Q: What does DFT-r2SCAN give for cubic Ca1 In2 Se4 (Fd-3m) (remark: without LO-TO splitting)?
A: The top zone-centre optical mode is 232 cm^-1.

Q: What does DFT-PBEsol give for tetragonal Ag1 Mo1 Zr2 (P4/mmm) (remark: without LO-TO splitting)?
A: The top zone-centre optical mode is 218 cm^-1.

Q: What does DFT-PBEsol give for Rb2CdO2 (I4/mmm) (remark: without LO-TO splitting)?
A: The top zone-centre optical mode is 630 cm^-1.

Q: What does rVV10 give for orthorhombic Mn1 O3 Si1 (Pmma) (using the CuSiO3 cell parameters) (remark: without LO-TO splitting)?
A: The top zone-centre optical mode is 1016 cm^-1.

Q: What does HISS give for MoP (P-6m2) (+2% biaxial strain in the (11-20) plane, other dimensions held) (remark: without LO-TO splitting)?
A: The top zone-centre optical mode is 413 cm^-1.
As measured, unstrained MoP (P-6m2) has a highest zone-centre phonon of 409 cm⁻¹ (single crystal, Raman at room temperature).

Q: What does DFT-r2SCAN give for CdHgSe2 (R3m) (remark: without LO-TO splitting)?
A: The top zone-centre optical mode is 180 cm^-1.

Task: estimate the DFT-r2SCAN result for hexagonal As1 Cu1 Zn1 (P63mc) (+2.4% isotropic strain within the (11-20) plane) (remark: without LO-TO splitting).
Answer: top zone-centre optical mode 222 cm^-1

Task: estimate the SOGGA result for ZrNi2Cu3 (P6/mmm) (remark: without LO-TO splitting).
Answer: top zone-centre optical mode 374 cm^-1

Task: estimate the PET-OMat-S (machine-learned potential) result for tetragonal Rh1 Si2 V2 (P4/mbm) (remark: without LO-TO splitting).
Answer: top zone-centre optical mode 481 cm^-1

Q: What does PET-OMat-S (machine-learned potential) give for monoclinic C2 Ge3 Pb5 (Cm) (remark: without LO-TO splitting)?
A: The top zone-centre optical mode is 432 cm^-1.

Task: estimate the PET-OMAD-S (machine-learned potential) result for tetragonal ordered Mg0.5Hg0.5S (P-4m2) ([100] axis strained uniaxially by -2%) (remark: without LO-TO splitting).
Answer: top zone-centre optical mode 347 cm^-1

Task: estimate the PET-OMAD-S (machine-learned potential) result for tetragonal Nb1 Sn2 Ta2 (P4/mbm) (remark: without LO-TO splitting).
Answer: top zone-centre optical mode 253 cm^-1

Q: What does DFT-PBEsol give for orthorhombic B2 Ni1 Ti2 (Cmmm) (remark: without LO-TO splitting)?
A: The top zone-centre optical mode is 844 cm^-1.

Task: estimate the DFT-r2SCAN result for Au2TeS (Cmc21) (remark: doubtful: it relaxed to a cell whose proportions differ from the given one's by over 8%; without LO-TO splitting).
Answer: top zone-centre optical mode 282 cm^-1

Task: estimate the DFT-PBEsol result for orthorhombic Ge4 Se5 Sr1 (Immm) (remark: without LO-TO splitting).
Answer: top zone-centre optical mode 239 cm^-1

Q: What does DFT-HSE06 give for MnBi2 (Pnnm) (remark: not the ground state; doubtful: it relaxed to a cell whose proportions differ from the given one's by over 8%; without LO-TO splitting)?
A: The top zone-centre optical mode is 171 cm^-1.